{"compound": "indium arsenate", "space_group": "P3121, No. 152", "system": "+2.4% biaxial strain in the (0001) plane", "method": "HSE06@PBE", "calculated band gap [eV]": 4.22}
{"compound": "C14 TaCr2", "method": "SevenNet-l3i5 (machine-learned potential)", "atomic volume [Å³ per atom]": 13.9, "experiment": "volume = 14.11 Å³/atom (diffraction)"}
{"compound": "CaMg2Bi2", "space_group": "P-3m1, No. 164", "system": "-1.5% uniaxial strain along [0001]", "method": "GGA-PBEsol", "lowest q = 0 optical phonon frequency ν_opt (minus sign if imaginary) [cm^-1]": 57.83}
{"compound": "BaScGeH", "space_group": "P-6m2, No. 187", "method": "GGA-PBEsol", "remark": "without LO-TO splitting", "ω_max(Γ) [cm^-1]": 738}
{"compound": "Al4AsN3", "space_group": "Cm, No. 8", "method": "LAK", "calculated band gap [eV]": 0.18}
{"compound": "La3TiAl2O9", "space_group": "Cmmm", "system": "+0.8% biaxial strain in the (001) plane", "method": "r²SCAN", "electronic density of states near the Fermi level (within about 0.4 eV) [states/eV per atom]": 0.192, "spin polarisation of the electronic states near the Fermi level [%]": 65.84, "largest on-site spin moment [μ_B]": 0.711, "E_strained − E_unstrained [meV/atom]": 1.490, "avg. in-plane stress (+ = tension) [GPa]": 2.668}
{"compound": "Mg2CdZnSe4", "space_group": "R-3m", "method": "RPBE", "remark": "without LO-TO splitting", "ω_max(Γ) [cm^-1]": 298}
{"compound": "ordered TiSe0.5S0.5", "space_group": "Pmm2, No. 25", "method": "GFN1-xTB (tight binding)", "atomic volume [Å³ per atom]": 17.2}
{"compound": "gallium oxide", "space_group": "R3m, No. 160", "system": "on the lattice of Al2O3", "method": "GW (G₀W₀@PBE)", "calculated band gap [eV]": 5.02, "experiment": "unstrained Ga2O3 (β, C2/m): band gap = 4.6 eV"}
{"compound": "In4TeSeS2", "space_group": "P3m1, No. 156", "system": "P3m1 order with 12% unlike pairs", "method": "PBE+D3(BJ)", "formation energy [eV per atom]": -0.45}
{"compound": "NaNiNO4", "space_group": "Pnma", "method": "PBE+U", "largest on-site spin moment [μ_B]": 1.770}
{"compound": "In2GaAl3P6", "space_group": "P-4m2, No. 115", "system": "-1% biaxial strain in the (110) plane", "method": "GGA-PBEsol", "lattice constant a [Å]": 3.957, "c [Å]": 16.64, "density [g/cm³]": 3.610, "avg. NN distance r_NN [Å]": 2.392, "shortest Ga nearest-neighbour distance [Å]": 2.378, "distance from Ga to its farthest first-shell neighbor [Å]": 2.378}
{"compound": "Co3Fe", "space_group": "R-3m, No. 166", "method": "CHGNet 0.3.0 (machine-learned potential)", "atomic volume [Å³ per atom]": 10.8}
{"compound": "gallium telluride", "space_group": "R3m, No. 160", "method": "r2SCAN+D3(BJ)", "density [g/cm³]": 5.398, "avg. NN distance r_NN [Å]": 2.545, "lattice constant a [Å]": 4.070, "c [Å]": 25.39, "average nearest-neighbor distance at the 3-coordinate Te site [Å]": 2.665, "experiment": "GaTe (monoclinic, C2/m): density = 5.44 g/cm³"}
{"compound": "ordered MoSe1.5Te0.5", "space_group": "P3m1, No. 156", "system": "-1.5% uniaxial strain along [11-20]", "method": "MACE-MPA-0+D3(BJ) (machine-learned potential)", "lowest q = 0 optical phonon frequency ν_opt (minus sign if imaginary) [cm^-1]": 20.43}
{"compound": "Sr2TiN2Cl2", "space_group": "I4/mmm, No. 139", "method": "GGA-PBEsol", "lattice constant a [Å]": 4.082, "c [Å]": 14.94, "density [g/cm³]": 4.297, "avg. NN distance r_NN [Å]": 2.369}